Simulation summary

At the DFT (LDA) level, Cu₂YGaS₄ in I4̄ (on the lattice of Cu2InGaS4) shows a calculated VBM–CBM gap of 1.43 eV. According to DFT (LDA), ordered LiGaS₀.₅Se₁.₅ in C2 has a calculated VBM–CBM gap of 2.18 eV. At the DFT-r2SCAN level, TiSi3C4 in P3m1 (+0.8% uniaxial strain along [0001]) (remark: without LO-TO splitting) shows an ω_max(Γ) of 862 cm^-1. At the DFT-r2SCAN level, Mg4Bi2AsPO12 in Amm2 (remark: doubtful: the cell and its end members may not have kept one structure) shows a mixing enthalpy with respect to Cmcm Mg₂BiPO₆ and Cmcm Mg₂BiAsO₆ of 3.201 meV atom⁻¹. According to DFT-PBEsol, In2Al2AsSb3 in Pmm2 has a frequency of the lowest Γ-point optical mode (negative values denote imaginary frequencies) of 39.54 cm^-1, a Tr(κL)/3 at 300 K of 10.47 W/(m K) and an average κL at 300 K (isotopically pure) of 10.53 W/(m K). According to rVV10, PbB₂S₃F₂ in P31m has an atomic volume of 16.9 Å3/atom. According to DFT-r2SCAN, L12 TiCo₃ in Pm3̄m (remark: doubtful) has an atomic volume of 11.5 Å3/atom. In experiments on it, the volume is 11.38 Å³/atom (diffraction). According to DFT-r2SCAN, Zr₃TiO in Pm3̄m has a density of states within about 0.2 eV of the Fermi energy of 0.787 states/eV per atom.